Calculated properties

[LDA] Bi2K (Fd-3m, #227), substitutional germanium impurity at the bismuth site, site fraction 1/16 (remark: doubtful: the k-mesh, or the interpolation on it, may be too coarse): ΔE_sub = 0.88 eV
[r²SCAN] chalcopyrite SnZnAs2: cell parameter a = 5.864 Å, unit-cell edge length c = 11.77 Å, density = 5.481 g cm⁻³, mean nearest-neighbor separation = 2.505 Å, As–neighbour distance averaged over the 4 closest atoms = 2.544 Å [observed: a = 5.851, c = 11.703 Å (experimental value quoted from earlier work), density = 5.53 g/cm³ (298 K, pycnometry)]
[PBEsol] 4H-Ge(0001) surface, 19.7 Å layer with hydrogen surface passivation: E_vac − E_CBM = 4.17 eV
[PBE] GeSiO4 (C2): ΔHf = -2.18 eV/atom
[PBE] TiO2-II (Pbcn), N substituting for O, 1 in 16: cell parameter a = 4.592 Å, cell length b = 5.592 Å, unit-cell edge length c = 4.954 Å, ⟨d⟩ from the doped site to its 3 NNs = 2.025 Å, per-atom volume change ΔV/V0 = 0.970 %
[PBE+D3(BJ)] Sb2Se3 (Pnma, #62), substitutional titanium impurity at the antimony site (5-fold site), site fraction 1/16: computed maximum gap around the Fermi energy = 0.601 eV, computed energy gap between occupied and unoccupied states = 0.000 eV [observed: undoped Sb2Se3 (Pnma): band gap = 1.15 eV]
[PBE] Ti2HfN2O(110) surface (I4mm, #107), film 8.7 angstroms in thickness: electronic DOS in a window of about ±0.2 eV centered on the Fermi energy = 0.496 states/eV per atom
[rev-vdW-DF2] rock-salt KH(110) surface, film 7.9 angstroms in thickness: E_vac − E_CBM = 1.38 eV